{"compound": "L12 AlNi3", "system": "uniaxial [111] strain of -1.6%", "method": "r²SCAN", "electronic density of states near the Fermi level (within about 0.2 eV) [states/eV per atom]": 0.579, "average band velocity magnitude at E_F [10⁵ m/s]": 3.156, "spin polarization around the Fermi energy [%]": -64.47, "largest atomic spin magnetic moment [μB]": 0.323, "measured": "unstrained AlNi3 (cubic Cu3Au type (L1_2), Pm-3m): ordered moment 0.075 μB (for Ni, magnetisation)"}